We ran DFT-PBE on YCo4B in P6/mmm, hexagonal and found that its volume is 12 Å³ per atom. Experiment gives it a volume of 12.54 Å³/atom (diffraction).

When KFeAs2 in Cm, monoclinic is calculated with DFT-r2SCAN, the volume is 24 Å³ per atom.

When Si4O7BrCl in C2/m is calculated with DFT-r2SCAN, the volume is 23 Å³ per atom.

When CaYTa2N4 in Pnnm is calculated with DFT-r2SCAN, the volume is 12 Å³ per atom.

We ran DFT-PBE on KCd4As3 in R-3m and found that its volume is 27 Å³ per atom. When it is measured, the volume is 25.91 Å³/atom (200 K, diffraction).

When Tl2Co3S4 in Ibam is calculated with r2SCAN+rVV10, the volume is 21 Å³ per atom.

When Ti2TcCu in Fm-3m, cubic is calculated with DFT-r2SCAN, the volume is 14 Å³ per atom.

When ZrTa4N5 in R-3m is calculated with DFT-r2SCAN, the volume is 11 Å³ per atom.

When HgAu2S2 in I-42d is calculated with r2SCAN+rVV10, the volume is 26 Å³ per atom.

When LiNiCrF6 in R3, rhombohedral is calculated with DFT-r2SCAN, the volume is 11 Å³ per atom.

We ran DFT-PBE on KNaNiH6 in F-43m, cubic and found that its volume is 12 Å³ per atom.

When α-NaVO3 is calculated with r2SCAN+rVV10, the volume is 13 Å³ per atom. Experimentally, NaVO3 (Cc) has a volume of 13.74 Å³/atom (diffraction).

We ran DFT-PBEsol on MgNiSi in Cmcm, orthorhombic and found that its volume is 13 Å³ per atom.

When Co5Ni in P-3m1, trigonal is calculated with DFT-r2SCAN, the volume is 11 Å³ per atom.

When La2FeIrO6 in P2_1/c, monoclinic is calculated with r2SCAN+U, the volume is 12 Å³ per atom.

When CrO(OH)2 in P1 is calculated with DFT-r2SCAN, the volume is 8 Å³ per atom.

When LaCeSc2O6 in Pmc21 is calculated with r2SCAN+U, the volume is 13 Å³ per atom.

When cubic Tl2SiF6 is calculated with DFT-PBE, the volume is 18 Å³ per atom.

When Th3Pd3As4 in I-43d, cubic is calculated with r2SCAN+rVV10, the volume is 21 Å³ per atom.

We ran r2SCAN+rVV10 on In2TiBr6 in Fm-3m and found that its volume is 30 Å³ per atom.

We ran vdW-DF-cx on TaSe2 in P6_3/mmc, hexagonal and found that its volume is 21 Å³ per atom. When it is measured, the volume is 21.58 Å³/atom (diffraction).

When (NH4)2Se4 in C2 is calculated with r2SCAN+rVV10, the volume is 14 Å³ per atom.

When SbOF in Pca2_1, orthorhombic is calculated with HSE06+D3, the volume is 16 Å³ per atom. Experiment gives SbOF (Pnma) a volume of 16.62 Å³/atom (diffraction).

We ran DFT-r2SCAN on ScHfCu2 in Fm-3m and found that its volume is 17 Å³ per atom.